First-principles data

1. Ni7Pt (No. 187), biaxially strained by +1.2% in the (0001) plane: MEAM (force field) E_strain 4.000 meV/atom, mean in-plane normal stress in the tension-positive convention 4.487 GPa
2. CrLi3H6 (No. 12): GAM average volume per atom 9.0 Å³/atom
3. ZnPt4Zr2Mg (No. 166): PBEsol calculated bandgap energy 0.00 eV
4. C17H15NO4 (P1), -1% biaxial strain in the (001) plane: PET-MAD-S 1.6+D3(BJ) (machine-learned potential) average volume per atom 9.3 Å³/atom; vs measured: unstrained C17H15NO4 (P1): volume 10.02 Å³/atom (293 K, diffraction)
5. Sn2PN3 (No. 4): PBEsol optical reflectance for 589 nm light 38.37 %, index of refraction n for 589 nm light 3.440, 589 nm extinction coefficient 1.617, index of refraction n for 193 nm light 1.970, 193 nm extinction coefficient 2.074
6. C4H10F4SnS2 (No. 14): LDA average volume per atom 9.6 Å³/atom
7. MoW2Ge2Si4 (No. 42), [001]–[100] shear strain: +3%: LDA calculated bandgap energy 0.00 eV
8. Ca2CPNIBr (No. 6): r2SCAN (remark: doubtful) electron effective mass m* 1.52 m₀
9. ZnZrN2 (I41/amd): PET-MAD-S 1.6 (machine-learned potential) enthalpy of formation -1.08 eV atom⁻¹
10. C6H10O6 (C2), at 2 GPa: HSE06+D3 average volume per atom 8.0 Å³/atom; vs measured: C6H10O6 (C2) at ambient pressure: volume 9.23 Å³/atom (296 K, diffraction)
11. Ag2O3 (No. 43), biaxially strained by +2% in the (100) plane: evGW@r2SCAN calculated min. direct gap 1.578 eV
12. PtInSi (P4/nmm), +1.5% uniaxial strain along [110]: r2SCAN mean lateral strain ε_lat -0.610 %
13. CoCsO2 (No. 227): r2SCAN+rVV10 net magnetization 1.00 μ_B/atom
14. Zr5Al3 (I4/mcm), -2.25% uniaxial strain along [001]: r2SCAN average volume per atom 20.4 Å³/atom
15. Pd2CoSb8 (No. 2): SevenNet-0 (machine-learned potential) (remark: doubtful: it relaxed to a cell whose proportions differ from the given one's by over 8%) average volume per atom 23.8 Å³/atom
16. Ge2MnSe4 (No. 12), ↑↑↓ spin order: PBEsol net magnetization 0.12 μ_B/atom
17. SiO2 (No. 141): r2SCAN average volume per atom 8.5 Å³/atom; vs measured: SiO2 (P3221): volume 12.57 Å³/atom (diffraction)
18. BSe (No. 42): LAK (remark: doubtful: it includes the strain energy of another functional's geometry) relative energy vs. the R3m polymorph 0.66 meV/atom
19. Zn2SSe (No. 31): r2SCAN+D4 (remark: doubtful: it includes the strain energy of another functional's geometry) energy relative to the ordered Pm structure -2.165 meV/atom
20. Al10MgO16 (No. 160), uniaxially strained by +1.6% along [1-100], zero transverse strain: r2SCAN E_strain 2.795 meV/atom, longitudinal stress in uniaxial tension (+) or compression (−) 6.455 GPa
21. MnPt5 (No. 123): PET-OMat-S (machine-learned potential) (remark: not the ground state) Hill shear modulus 60.50 GPa, Hill-averaged Young's modulus 162.9 GPa, elastic modulus C11 288.2 GPa, elastic modulus C12 95.04 GPa, elastic modulus C13 150.5 GPa, elastic modulus C33 226.7 GPa
22. 2H-TaS2: r2SCAN DOS within ~0.2 eV of EF 0.756 states/eV per atom
23. CaFeSb2 (P4/nmm), at 3 GPa: r2SCAN net magnetization 0.00 μ_B/atom
24. PtCo2V3 (No. 123), using the V3Rh2Pt cell parameters: MACE-MPA-0 (machine-learned potential) Hill shear modulus 68.15 GPa, Hill-averaged Young's modulus 175.4 GPa, elastic modulus C11 256.0 GPa, elastic modulus C12 50.12 GPa, elastic modulus C13 92.39 GPa, elastic modulus C33 259.3 GPa
25. Sr2BaO3 (No. 15): PBEsol hole conductivity effective mass (directional harmonic mean) 1.594 m₀, Hill shear modulus 49.42 GPa, Hill-averaged Young's modulus 124.5 GPa, highest Γ-point phonon frequency of the simulation cell 414.5 cm-1, energy relative to the ordered Immm structure -0.551 meV/atom, Poisson's ratio νH in the Hill approximation 0.260
26. AuPd4 (Immm): r2SCAN DOS within ~0.2 eV of EF 1.721 states/eV per atom, relative energy vs. the I4/mmm polymorph -4.31 meV/atom
27. MgGaSiN3 (Cc), -1% biaxial strain in the (001) plane: PBEsol electron effective mass m* 0.31 m₀
28. PN9 (R-3): LDA hole conductivity effective mass (directional harmonic mean) 4.672 m₀
29. RuTiO4 (No. 12): r2SCAN ρ_calc 4.767 g cm⁻³, nearest-neighbor distance averaged over all atoms 1.878 angstrom, cell length a 12.40 angstrom, unit-cell parameter b 3.877 angstrom, c-axis lattice parameter 6.476 angstrom, β (conventional cell) 107.6 degrees
30. W2Nb3 (No. 12): PBEsol θD from the mean sound velocity 290.6 K
31. ZnCa (No. 221): optB88-vdW average volume per atom 23.0 Å³/atom
32. TiTaIrRu5 (Pmm2): r2SCAN θD from the mean sound velocity 427.5 K